crystal; space group; system; theory; V/N [Å³ per atom]; expt.
PdSnF8; C2; -; r²SCAN; 12.8; -
LaCuMgSeS2; Cmcm; -; r²SCAN+rVV10; 20.2; -
YCo2B6; C2/m; -; PBE; 8.9; -
Tl3CrBr4Cl; C2/c; -; r²SCAN+U+rVV10; 29.9; -
KUF4; P-6; -; r²SCAN; 15.4; -
Na3FeO2; Imm2; -; r²SCAN; 17.3; -
TiRe2Os; Cmcm; -; r²SCAN; 15.0; -
Y2NiPd3In2; P-4m2; -; r²SCAN; 18.7; -
VFe2B2; Pmma; -; r²SCAN; 9.3; -
Ca2BN2(N3); C2/m; -; r²SCAN; 15.3; -
RbBa2CuC6; P-6m2; -; HSE06; 30.1; -
RhGe2; I4/mcm; no spin; r²SCAN; 15.7; -
SiClF3; P21; -; r²SCAN+rVV10; 17.6; -
SiO2; P-4m2; -; r²SCAN; 20.4; SiO2 (P3221): volume 12.55 Å³/atom (diffraction)
Cs2LiNbS4; P-1; -; HSEsol; 30.2; volume 30.37 Å³/atom (diffraction)
RaSrSnO4; Aem2; -; r²SCAN; 16.2; -
Cs2CeI6; Fm-3m; -; PBE; 50.8; -
ZnCoFe4O8; F-43m; -; r²SCAN+U; 10.8; -
TlAl4As5; I-4; -; r²SCAN+rVV10; 23.9; -
monoclinic GeP; -; -; r²SCAN; 22.7; volume 20.75 Å³/atom (90 K, diffraction)
Ag3Hg2; R-3m; no spin; r²SCAN; 19.9; -
LaYRu3Si3; P4/nmm; -; r²SCAN; 18.3; -
V2O5; Fdd2; -; r²SCAN; 20.0; V2O5 (Pmmn): volume 12.80 Å³/atom (292 K, diffraction)
Bi2Hg3Te6; P31m; -; r²SCAN+D4; 34.4; -